1. ordered CoGa$_{0.5}$Al$_{0.5}$, thin (110)-oriented layer, approximately 8 Å thick: PBEsol mean density of states in a window of roughly ±0.2 eV centred on E$_F$ 0.792 states/eV per atom
2. ordered W$_{1.5}$Mo$_{0.5}$Cr (P4/mmm), (101) surface plane, 11.6 Å thick: r²SCAN+rVV10 workfunction 4.28 eV
3. ordered Ba$_{0.5}$Sr$_{0.5}$O (Cmmm): r²SCAN+D4 mean atomic volume 24.8 Å3/atom
4. Fe5Si3 (Im-3m): r2SCAN mean density of states in a window of roughly ±0.4 eV centred on E$_F$ 0.396 states/eV per atom, DOS spin polarization near E$_F$ 76.79 %, maximum spin magnetic moment on a single atom 2.798 μ_B [expt.: Fe5Si3 (Mn5Si3 type, P63/mcm): ordered moment = 1.05 μB (for Fe, one of two inequivalent Fe sites)]
5. Zr$_4$CoPt (P4/mcc), (101) surface plane, 8.3 Å thick: HSE06 workfunction 3.56 eV
6. RbSrCl3 (Pnma), (001) surface, 7.6 Å film: HSE06 specific surface energy 0.23 J m-2
7. Ti$_8$Ta (I4/mmm), (110) surface plane, 12.2 Å thick: vdW-DF-C09 workfunction 3.44 eV
8. Pt$_5$Pd$_7$ (Cm), point defect Va$_\text{Pt}^{×}$ (site 2 of 5), palladium-rich, 36 atoms/cell: PBEsol E$_f$ 1.25 eV
9. NiAs-type titanium monoselenide, point defect Zn$_\text{Ti}$, on 1 of 18 sublattice sites: PBEsol mean density of states in a window of roughly ±0.4 eV centred on E$_F$ 0.661 states/eV per atom
10. YCuOSe (P4/nmm), (100) surface plane, 3.8 Å thick: WC (remark: doubtful: it includes the strain energy of another functional's geometry) specific surface energy 0.88 J m-2
11. Ti2MoGe2Si4 (C222): PET-OMat-S (machine-learned potential) mean atomic volume 14.5 Å3/atom
12. SrCuBi (R3m), (11$\bar{2}$0) surface plane, 6.9 Å thick: r²SCAN+SOC ionization potential (IP) 3.63 eV
13. Hf$_2$AlGe$_4$ (P$\bar{4}$m2): optB88-vdW mean density of states in a window of roughly ±0.4 eV centred on E$_F$ 0.279 states/eV per atom
14. V$_2$MoFe (Fm$\bar{3}$m), (110) surface plane, 6.2 Å thick: LDA mean density of states in a window of roughly ±0.2 eV centred on E$_F$ 1.119 states/eV per atom
15. ordered Sn$_{1.5}$Si$_{1.5}$N$_4$ (P$\bar{6}$), point defect Bi$_\text{Si}$, on 1 of 6 sublattice sites: PBEsol computed energy separation between the highest filled and lowest empty states 0.000 eV
16. Sc5GeS4 (I4/m): PBEsol bulk elastic modulus 102 GPa
17. BaSr$_2$Pd$_2$Cd$_2$ (C2/c): r2SCAN D$_{calc}$ 5.889 g/cc, nearest-neighbor distance averaged over all atoms 3.004 Å, unit-cell edge length a 6.382 Å, lattice constant b 20.84 Å, cell length c 6.362 Å, conventional unit cell angle β 90.87 °
18. LaRuRhAs2 (I-4m2), neutral Rh-on-La antisite, 25-atom cell, from the pure elements: PET-MAD-S 1.6 (machine-learned potential) E$_f$ 3.67 eV
19. Sr$_3$Al$_2$SnGe (Imm2), (100) surface plane, 10.8 Å thick: HSE06 computed energy band gap 0.00 eV
20. Er (P63/mmc): r2SCAN (remark: doubtful) mean atomic volume 32.6 Å3/atom [expt.: volume = 30.64 Å³/atom (diffraction)]
21. Ca$_3$SnSe$_4$ (Pm$\bar{3}$m): vdW-DF3-opt2 Debye temperature derived from elastic moduli 300.9 K
22. Ruddlesden–Popper NaPrTiO$_4$, (100) surface plane, 9.3 Å thick: PBEsol mean density of states in a window of roughly ±0.2 eV centred on E$_F$ 0.904 states/eV per atom, DOS spin polarization near E$_F$ 98.41 %, maximum spin magnetic moment on a single atom 1.818 μ_B
23. HgGa$_4$Sb$_4$Te (R3m), point defect Sn$_\text{Sb}$ (site 3 of 4), on 1 of 16 sublattice sites: PBEsol ΔE$_{sub}$ 0.57 eV
24. CoNiSi (Pnma), (110) surface plane, 8.8 Å thick: HSE03 workfunction 4.60 eV
25. Ca$_2$PdAu (P2$_1$/m): r2SCAN mean atomic volume 24.2 Å3/atom
26. ZnFePO$_5$ (P$\bar{1}$), point defect Fe$_\text{Zn}^{×}$, 32 atoms/cell: r2SCAN mean radial shift ⟨Δr⟩ of the defect's first neighbours (negative if inward) 0.000 Å, maximum host-atom displacement 0.463 Å
27. WMo$_3$S$_3$Se$_5$ (P1), point defect Va$_\text{Se}^{×}$ (site 1 of 5), 24-atom host supercell, chemical potentials taken from the elemental phases: SCAN (remark: doubtful: it includes the strain energy of another functional's geometry) E$_f$ 2.72 eV
28. CoGa$_2$ (Fddd): PBEsol Debye temperature derived from elastic moduli 346.0 K
29. Cs$_2$MoOBr$_5$ (I4mm): HSE06 magnetic moment per atom 0.11 μB per atom
30. Ca2Mg3InZn8 (P-4m2): r2SCAN ΔE$_f$ -0.20 eV atom⁻¹
31. Hf$_5$Fe$_4$Zn (P4/mmm), (110) surface plane, 4.4 Å thick: HSE06 workfunction 3.92 eV
32. ordered NbAs$_{0.25}$P$_{0.75}$ (Pmm2), point defect Va$_\text{As}^{×}$ (site 1 of 2), 32 atoms/cell: HSE06 computed energy separation between the highest filled and lowest empty states 0.000 eV